Simulation summary

tetragonal KTaO2S in P4/mmm (at a pressure of 15 GPa) was studied in LDA, where its calculated band-gap energy equals 0.56 eV.

Within r2SCAN, monoclinic MgGeO3 in Cm (-0.5% [100] uniaxial strain) is found to have a calculated band-gap energy of 0.87 eV. Measurements on unstrained MgGeO3 (Pbca) find an optical gap of 5.68 eV (polycrystal, 295 K, diffuse reflectance).

triclinic Li2ZnTiH8 in P-1 (at a pressure of 5 GPa) was studied in PBE0, where its calculated band-gap energy equals 1.93 eV.

Within HSE06@PBE, a 2D sheet of GeSe is found to have a calculated band-gap energy of 1.54 eV.

tetragonal ordered Ba0.5Sr0.5Hf0.5Zr0.5O3 in P4/nmm was studied in PBE, where its calculated band-gap energy equals 3.41 eV.

Within HSE06@PBE, hexagonal ordered Sn0.5Si0.5C in P63mc (+1.5% [11-20] uniaxial strain, lateral dimensions fixed) is found to have a calculated band-gap energy of 2.32 eV.

Within LDA, trigonal SnPb2SeTe2 in P-3m1 (remark: doubtful: the gap is so narrow that the bands may be crossed or inverted) is found to have a calculated band-gap energy of 0.08 eV.

Within HSE06@PBE, rhombohedral LiBiO3 in R-3c is found to have a calculated band-gap energy of 1.71 eV. In experiments on LiBiO3 (Pccn), the band gap is 1.63 eV.

Within r2SCAN+rVV10, orthorhombic HfTi3CN in Amm2 is found to have a calculated band-gap energy of 0.00 eV.

monoclinic ordered GaP0.25As0.5Sb0.25 in Pm was studied in LDA, where its calculated band-gap energy equals 0.00 eV.

Within HSE06, a 2D sheet of Cd2FeO6 is found to have a calculated band-gap energy of 0.00 eV.

tetragonal ordered Na0.5Li0.5Br in P4/mmm was studied in HSE06, where its calculated band-gap energy equals 5.75 eV.